According to r2SCAN, LuYZrTa in Pmm2 has a volume of 24.7 Å³ per atom. According to r2SCAN, In3PAs2 in Pmm2 (-2% isotropic strain within the (001) plane) has a volume of 27.0 Å³ per atom. At the PET-MAD-S 1.6 (machine-learned potential) level, Ag2PbSnS4 in C2/m (ε_[100] = +1.6%, uniaxial) shows a volume of 21.4 Å³ per atom. At the PET-OMat-S (machine-learned potential) level, ordered Ge0.25Si0.75O2 in P3 shows a volume of 16.6 Å³ per atom. According to SevenNet-l3i5 (machine-learned potential), Sc2GaAlO6 in P-6m2 (ε_[0001] = -1.6%, uniaxial) has a volume of 10.9 Å³ per atom. According to rev-vdW-DF2, NbWSe2Te2 in P3m1 (-1.5% biaxial strain in the (0001) plane) has a volume of 23.1 Å³ per atom. According to PET-OMat-S (machine-learned potential), RuNiAl3 in I4mm (pressurized to 2.5 GPa) has a volume of 13.1 Å³ per atom. At the PET-OMat-S (machine-learned potential) level, Ru5Si3 in Pbam (ε_[001] = -1.2%, uniaxial) shows a volume of 13.1 Å³ per atom. At the PBE level, ScGa3C in Pm-3m shows a volume of 17.0 Å³ per atom. According to PET-MAD-S 1.6 (machine-learned potential), Ba3SrNb2O9 in P-3m1 has a volume of 15.7 Å³ per atom. As measured, Ba3SrNb2O9 (P63/mmc) has a volume of 16.33 Å³/atom (diffraction). According to PET-OMAD-S (machine-learned potential), TlSbPBr in R3m (+0.8% biaxial strain in the (0001) plane) has a volume of 27.6 Å³ per atom. At the PBE level, Y2GaIn2As in Amm2 (at 1 GPa) shows a volume of 23.1 Å³ per atom. At the MACE-MPA-0 (machine-learned potential) level, Pb2SiC in Cm shows a volume of 24.6 Å³ per atom. According to PBEsol, Sn2HfGeSi2N8 in Cm (ε_[001] = -0.8%, uniaxial) has a volume of 11.0 Å³ per atom. According to PBEsol, LiZn2O3 in C2/c has a volume of 9.1 Å³ per atom. According to PBE, rock-salt HfC in Fm-3m has a volume of 12.6 Å³ per atom. At the PBE level, BaGe in Cmcm shows a volume of 33.8 Å³ per atom. Experimentally, BaGe (Cmcm) has a volume of 32.45 Å³/atom (diffraction). At the SevenNet-l3i5 (machine-learned potential) level, Pb2HfSnO6 in P4/mmm shows a volume of 14.2 Å³ per atom. According to PBEsol, Nb3Ti2N5 in I4/mmm has a volume of 10.1 Å³ per atom. According to PBE, ordered Ge0.5Si0.5O2 in Cmmm has a volume of 8.9 Å³ per atom. At the PBEsol level, CaCu2ZrS4 in Pc (+3.6% isotropic strain within the (100) plane) shows a volume of 17.8 Å³ per atom. According to vdW-DF-C09, MoSi2-type Hf2Cu has a volume of 18.0 Å³ per atom. Experimentally, it has a volume of 18.64 Å³/atom (diffraction). At the PBEsol level, Ga2GeSiO7 in Cm shows a volume of 11.0 Å³ per atom. At the r2SCAN level, AgInSe2 in I4/mcm shows a volume of 23.8 Å³ per atom. In the lab, AgInSe2 (I-42d) shows a volume of 27.27 Å³/atom (diffraction).